alpha-MnS | HSE06 hybrid DFT (remark: not the ground state) | highest spin magnetic moment among all atomic sites: 4.525 Bohr magnetons; vs observed: ordered moment 4.54 μB (powder, for Mn, 4.2 K, neutron diffraction)